DFT results

monoclinic Ag2BiSbS4 in C2/m by HSE => calculated bandgap 0.54 eV
Ru in Fm-3m by r²SCAN => volume 13.6 Å^3/atom; vs observed: Ru (P63/mmc): volume 13.57 Å³/atom (diffraction)